| Crystal | Symmetry | System | Method | Remark | Result | experiment |
|---|---|---|---|---|---|---|
| La3RuIn | P63/mmc | - | the RPA on formation and cohesion (on r2SCAN's orbitals) | from fcc In | formation energy by the RPA -0.29 eV per atom | - |
| HoMnSn2 | P21/m | - | DFT (r2SCAN) | - | formation energy -0.30 eV/atom | - |
| In₂S₇Sn₃ | P2₁/m | - | hybrid DFT (HSE06) | - | formation energy -0.49 eV/atom | - |
| Co₃Mn₂Si | Cmmm | - | PBEsol+DMFT at 600 K with a fixed double counting, paramagnetic | - | paramagnet's gap by DMFT 0.0 eV; largest instantaneous local moment along one axis by DMFT 3.66 μB; lasting local moment by DMFT 3.48 μB | - |
| Al₂Ge₂O₇ | C2/c | - | AFQMC on the volume (with the RPA's size correction) | - | bulk modulus by AFQMC 116 GPa; volume by AFQMC 11.48 Å³ per atom; correction by AFQMC to the volume 0.2 % | volume 11.39 Å³/atom (diffraction) |
| AlLiO₄Ti | Imma | - | hybrid DFT (HSE06) | - | calculated band gap 4.34 eV | - |
| 1T-Li₂NiO₂ | - | - | r2SCAN+U | - | volume 8.3 Å³/atom | Li2NiO2 (Immm): volume 9.39 Å³/atom (diffraction) |
| Mn3Al10 | P63/mmc | - | DFT (r2SCAN) | - | formation energy -0.21 eV/atom | - |
| wurtzite-derived BeN₂Si | - | - | derived from r2SCAN and from AFQMC on cohesion (with the RPA's size correction) | - | cohesive energy per volume by AFQMC 0.710 eV/Å³ | - |
| Ga₃Sb₄Zn | I4̄2m | - | DFT (r2SCAN) | - | net magnetic moment 0.00 μB/atom | - |
| LiO₃PbRb | Cmcm | - | r2SCAN+rVV10 | - | volume 15.4 Å³/atom | - |
| P4O3S6 | P21/m | - | r2SCAN+D4 | - | calculated least direct gap 3.39 eV | - |
| AlMg₃ | Pm3̄m | - | DFT (r2SCAN) | - | volume 20.5 Å³/atom | - |
| double perovskite InO₆OsSr₂ | - | - | hybrid DFT (HSE06) | - | calculated least direct gap 2.55 eV; density 7.33 g/cm³ | - |
| Cu₂O₇Sr₄ | P2₁/c | - | r2SCAN+U+rVV10 | - | bulk modulus 109 GPa | - |
| ordered CdTe₀.₂₅Se₀.₅S₀.₂₅ | I4̄2m | - | the RPA on formation and cohesion (on r2SCAN's orbitals) | - | cohesive energy by the RPA 2.40 eV per atom; formation energy by the RPA -0.68 eV per atom | - |
| GaLiOY₂ | P4/mmm | - | DFT (r2SCAN) | - | volume 18.0 Å³/atom | - |
| Fe₃IrSi₄ | R3 | - | DFT (r2SCAN) | - | shear modulus 111 GPa; Young's modulus 281 GPa | - |
| A15 SbTa₃ | - | - | DFT (r2SCAN) | - | formation energy -0.16 eV/atom | - |
| Ca₈CoO₂₈Si₈Zn₃ | P4̄ | - | r2SCAN+U | the magnetic order is undecided | net magnetic moment 0.06 μB/atom | - |
| zinc-blende BP | F-43m | - | diffusion Monte Carlo on cohesion (with LDA's fixed nodes) | - | cohesive energy by diffusion Monte Carlo 5.20 eV per atom | cohesive energy 984 kJ/mol (heats of formation) |
| alpha′-NaO₅V₂ | - | - | PBEsol+DMFT at 600 K | - | magnetic ions' share of the states at the poorer edge of the gap by DMFT, taken as 0 if there is no gap or a wide band sets it 0.00 % | - |
| AgInZr | F4̄3m | - | DFT (r2SCAN) | - | shear modulus 46 GPa; Young's modulus 120 GPa | - |
| ordered Hg₀.₂Cd₀.₈S | R3m | (112̄0) face | r2SCAN+rVV10 | - | surface energy 0.54 J/m2 | - |